DFT results

Pt2GaSb [Pmn21] by MS2 -> D(E) averaged from about 0.2 eV below to about 0.2 eV above E_F 0.253 states/eV per atom
BaAl₂SnO₆ [P4/mmm], at 1.5 GPa by r²SCAN (remark: doubtful) -> D(E) averaged from about 0.2 eV below to about 0.2 eV above E_F 0.064 states/eV per atom
hcp Cu [P63/mmc] by GGA-PBE -> D(E) averaged from about 0.2 eV below to about 0.2 eV above E_F 0.336 states/eV per atom, mean Fermi velocity ⟨v_F⟩ 9.825 10⁵ m/s
bcc strontium by PBEsol+SOC -> D(E) averaged from about 0.2 eV below to about 0.2 eV above E_F 1.141 states/eV per atom
Sr₂TiMnO₆ [P4/mmm] by GGA-PBEsol (remark: not the ground state; doubtful) -> D(E) averaged from about 0.2 eV below to about 0.2 eV above E_F 0.090 states/eV per atom, spin polarisation in the vicinity of the Fermi level 94.78 %
Bi5As3 [R3m], on the lattice of Sb5As3 by r²SCAN+rVV10 (remark: doubtful) -> D(E) averaged from about 0.2 eV below to about 0.2 eV above E_F 0.091 states/eV per atom
NaZn₂In₂ [I4/mmm], on the lattice of NaZn2Al2 by DFT-LDA -> D(E) averaged from about 0.2 eV below to about 0.2 eV above E_F 0.342 states/eV per atom
D022 tantalum trialuminide, at 8 GPa by GGA-PBEsol -> D(E) averaged from about 0.2 eV below to about 0.2 eV above E_F 0.142 states/eV per atom, orientationally averaged unscreened plasma frequency 2.031 eV, free-carrier plasma energy in the ab plane 2.000 eV, bare c-axis plasma frequency ω_p,c 2.092 eV, ρ × λ (directional average) 52.05 10⁻¹⁶ Ω m², basal-plane resistivity scaling figure of merit (ρ_0λ) 58.35 10⁻¹⁶ Ω m²
HfAuGa [P6̄m2] by r²SCAN -> D(E) averaged from about 0.2 eV below to about 0.2 eV above E_F 0.455 states/eV per atom
Al2PBi [R3m] by GGA-PBEsol (remark: doubtful) -> D(E) averaged from about 0.2 eV below to about 0.2 eV above E_F 0.054 states/eV per atom
L12 Pt3Ga [Pm-3m], +4.5% uniaxial strain along [001], other dimensions held by GGA-PBE -> D(E) averaged from about 0.2 eV below to about 0.2 eV above E_F 0.750 states/eV per atom, mean Fermi velocity ⟨v_F⟩ 3.216 10⁵ m/s, uniaxial stress (+ tensile, − compressive) 11.80 GPa
Ta2Cu [P4/mmm] by GGA-PBE -> D(E) averaged from about 0.2 eV below to about 0.2 eV above E_F 0.628 states/eV per atom, mean Fermi velocity ⟨v_F⟩ 4.454 10⁵ m/s
Fe₅Pt₃Ni₂ [P4/mmm], at 2.5 GPa by TPSS -> D(E) averaged from about 0.2 eV below to about 0.2 eV above E_F 0.635 states/eV per atom, spin polarisation in the vicinity of the Fermi level -49.94 %, maximum local spin moment 2.953 μB
tantalum phosphide [P6̄m2], on the lattice of MoP by r²SCAN -> D(E) averaged from about 0.2 eV below to about 0.2 eV above E_F 0.141 states/eV per atom
Pt₃Cu₂Hg₃ [P4mm] by GGA-PBEsol -> D(E) averaged from about 0.2 eV below to about 0.2 eV above E_F 0.357 states/eV per atom
WVS₄ [P6̄m2], -1% biaxial strain in the (0001) plane by PBE+D3(BJ) -> D(E) averaged from about 0.2 eV below to about 0.2 eV above E_F 0.322 states/eV per atom, spin polarisation in the vicinity of the Fermi level -29.72 %, maximum local spin moment 0.649 μB, ΔE vs. the undeformed cell 2.983 meV atom⁻¹, average in-plane stress (tensile positive) -2.713 GPa
MgCuO₂ [Pmn2₁] by GGA-PBE -> D(E) averaged from about 0.2 eV below to about 0.2 eV above E_F 0.908 states/eV per atom, maximum local spin moment 0.001 μB
Si₂CGe [Cm], +3.6% shear strain between [010] and [001] by DFT-LDA -> D(E) averaged from about 0.2 eV below to about 0.2 eV above E_F 0.131 states/eV per atom
ZrTaNb₂N₄ [Pmm2], -3% biaxial strain in the (001) plane by GGA-PBE -> D(E) averaged from about 0.2 eV below to about 0.2 eV above E_F 0.310 states/eV per atom
VMoN₂ [P6₃/mmc] by vdW-DF2 -> D(E) averaged from about 0.2 eV below to about 0.2 eV above E_F 0.297 states/eV per atom
B2 IrAl [Pm3̄m], at 1.5 GPa by GGA-PBEsol (remark: doubtful) -> D(E) averaged from about 0.2 eV below to about 0.2 eV above E_F 0.262 states/eV per atom
ZrN [P63/mmc], -1.5% uniaxial strain along [11-20] by AM05 -> D(E) averaged from about 0.2 eV below to about 0.2 eV above E_F 0.263 states/eV per atom
YNbSe₂Te₂ [P6̄m2], at 6 GPa by rev-vdW-DF2 -> D(E) averaged from about 0.2 eV below to about 0.2 eV above E_F 0.995 states/eV per atom
Ir2Pd2GeSi [P3m1], +1.5% biaxial strain in the (10-10) plane by WC -> D(E) averaged from about 0.2 eV below to about 0.2 eV above E_F 0.561 states/eV per atom
ZrWTi2C4 [R-3m], -1.5% biaxial strain in the (0001) plane by r²SCAN -> D(E) averaged from about 0.2 eV below to about 0.2 eV above E_F 0.230 states/eV per atom, ΔE vs. the undeformed cell 9.310 meV atom⁻¹, average in-plane stress (tensile positive) -9.117 GPa
rock-salt InN [Fm-3m] by revTPSS (remark: doubtful) -> D(E) averaged from about 0.2 eV below to about 0.2 eV above E_F 0.012 states/eV per atom
TeMoSe₆ [P4/mmm], at 5 GPa by GGA-PBEsol -> D(E) averaged from about 0.2 eV below to about 0.2 eV above E_F 0.656 states/eV per atom
MnNi₃ [Pm3̄m], on the lattice of MnPt3 by optB88-vdW -> D(E) averaged from about 0.2 eV below to about 0.2 eV above E_F 1.144 states/eV per atom, mean Fermi velocity ⟨v_F⟩ 2.652 10⁵ m/s, spin polarisation in the vicinity of the Fermi level -62.77 %, maximum local spin moment 3.888 μB; vs expt.: unstrained MnNi3 (alloy, Pm-3m): ordered moment 3.2 μB (for Mn, Neutron diffraction)
HfZr₂VN₄ [P4mm], -1% biaxial strain in the (001) plane by GGA-PBE -> D(E) averaged from about 0.2 eV below to about 0.2 eV above E_F 0.490 states/eV per atom, spin polarisation in the vicinity of the Fermi level 29.31 %, maximum local spin moment 1.410 μB, ΔE vs. the undeformed cell 4.253 meV atom⁻¹, average in-plane stress (tensile positive) -5.841 GPa
ScAg₂Cd [Fm3̄m] by DFT-LDA -> D(E) averaged from about 0.2 eV below to about 0.2 eV above E_F 0.682 states/eV per atom, mean Fermi velocity ⟨v_F⟩ 4.957 10⁵ m/s
TlAuAs₂ [P4/mmm] by GGA-PBE -> D(E) averaged from about 0.2 eV below to about 0.2 eV above E_F 0.394 states/eV per atom, mean Fermi velocity ⟨v_F⟩ 8.152 10⁵ m/s
Co₃Ag [Pmmm], +3% biaxial strain in the (001) plane by GGA-PBEsol -> D(E) averaged from about 0.2 eV below to about 0.2 eV above E_F 1.086 states/eV per atom, mean Fermi velocity ⟨v_F⟩ 2.845 10⁵ m/s, spin polarisation in the vicinity of the Fermi level -72.02 %, maximum local spin moment 1.728 μB, average in-plane stress (tensile positive) 8.384 GPa